First-principles data

Calculations on SbS2 (C2/m) with MACE-MPA-0 (machine-learned potential) (remark: doubtful: it includes the strain energy of another functional's geometry) yield a ΔE_f of -0.16 eV atom⁻¹.
Calculations on a Mo₄Cr₃(100) slab (I4/mmm, no. 139) (4.5 Å film) with HISS (remark: doubtful: it includes the strain energy of another functional's geometry) yield an E_surf of 3.70 J m-2.
With r²SCAN, we obtain for the (100) surface of Sc2Co2Si (Immm) (5.6 Å film) an E_surf of 1.91 J m-2.
With HSE, we obtain for La₃GeN (C2/m, no. 12) an average DOS within approximately ±0.4 eV of the Fermi level of 0.605 states/eV per atom.
With r²SCAN, we obtain for Mn5Ga6 (Immm) a ΔE_f of -0.17 eV atom⁻¹.
With SevenNet-0 (machine-learned potential), we obtain for Sc₃TiCo₁₆Au₄ (P4̄3m, no. 215) a v_t (polycrystal) of 2.063 km/s and a Debye temperature (elastic) of 292.2 K.
Calculations on a neutral Ir vacancy (4-fold site) in Ca2RhIr3Sn4 (P-4m2) (30-atom cell, from the pure elements) with GGA-PBEsol yield a defect formation enthalpy ΔH_f of 0.59 eV.
Calculations on a Ba₆CaMg(100) slab (I4/mmm, no. 139) (12.7 Å film) with GGA-PBEsol yield an average nearest-neighbor distance of 3.838 Å, a z_max − z_min of the slab's atomic positions of 9.975 Å and a shortest interatomic distance of 3.531 Å.
With GGA-PBEsol, we obtain for a MnRhNiGa(110) slab (F4̄3m, no. 216) (6.2 Å film) an average DOS within approximately ±0.2 eV of the Fermi level of 0.733 states/eV per atom, a spin polarization near the Fermi level of -6.85 % and a maximum site-projected spin moment of 3.809 Bohr magnetons.
Calculations on RhIn₂ (I4/mcm, no. 140) with GGA-PBEsol yield a length of lattice vector a of 6.366 Å, a cell length c of 5.774 Å, a calculated density of 9.438 g/cm3, an average nearest-neighbor distance of 2.750 Å and a shortest interatomic distance of 2.750 Å.
Calculations on a neutral vacancy on the S sublattice (site 4 of 6) in PbCd₅S₆ (Pm, no. 6) (24-atom cell) with RS-DDH yield a theoretical largest energy gap near the Fermi level of 2.151 eV and a theoretical energy gap between occupied and unoccupied states of 2.151 eV.
Calculations on Ga₁₅SeN₁₆ (R3m, no. 160) with r²SCAN yield a maximum site-projected spin moment of 0.426 Bohr magnetons.
With r2SCAN+rVV10, we obtain for ordered In₀.₅Ga₀.₅P₀.₅Sb₀.₅ (Pmm2, no. 25) a volume per atom of 26.8 Å³/atom.
Calculations on a neutral interstitial C atom in Mg₁₂In₃Bi (P4/mmm, no. 123) (32-atom cell, from the pure elements) with r²SCAN (remark: doubtful) yield a defect formation enthalpy ΔH_f of 0.19 eV.
With r²SCAN, we obtain for S-site I (site 1 of 6) in ordered ZnS₀.₇₅Se₀.₂₅ (Cm, no. 8) (1 in 12) a theoretical energy gap between occupied and unoccupied states of 0.000 eV.
Calculations on the (010) surface of ScHf5C6 (C2/m) (4.9 Å film) with r2SCAN+SOC (remark: doubtful: it includes the strain energy of another functional's geometry) yield an E_surf of 3.97 J m-2.
Calculations on a HfAuIn(112̄0) slab (P6̄m2, no. 187) (11.7 Å film) with HSE yield an average DOS within approximately ±0.2 eV of the Fermi level of 0.474 states/eV per atom.
With LDA, we obtain for BaCaRu₃O₁₀ (Cm, no. 8) a net magnetization of 0.00 μ_B/atom.
Calculations on an isolated sheet of SiTe (silicon monotelluride) (R3̄m, no. 166) (2 layers) with rVV10 yield an average DOS within approximately ±0.2 eV of the Fermi level of 0.142 states/eV per atom.
With mBEEF, we obtain for the (010) surface of wolframite-type ScNbO4 (P2/c) (17.0 Å film) a theoretical lowest direct band-gap energy E_dir of 4.087 eV. Experiment gives ScNbO4 (P2/c) an optical gap of 4.8 eV (from a fit with excitons, not a Tauc plot, at room temperature, by diffuse reflectance, on a powder).
With GGA-PBEsol, we obtain for N-site As (site 1 of 3) in ordered YSc₁.₅In₀.₅N₃ (C2, no. 5) (1 in 18) a substitutional energy of 3.70 eV.
Calculations on a TaNbN(112̄0) slab (P3̄m1, no. 164) (9.3 Å film) with HSE (remark: doubtful: it includes the strain energy of another functional's geometry) yield an E_surf of 2.86 J m-2.
Calculations on ordered Mg₀.₅Cd₀.₂₅Hg₀.₂₅Se (I4̄2m, no. 121) with HSE yield a theoretical largest energy gap near the Fermi level of 1.964 eV and a theoretical energy gap between occupied and unoccupied states of 1.964 eV.
Calculations on Zr4CN (I41md) with PET-OMat-S (machine-learned potential) yield a bulk modulus B_0 of 161 GPa.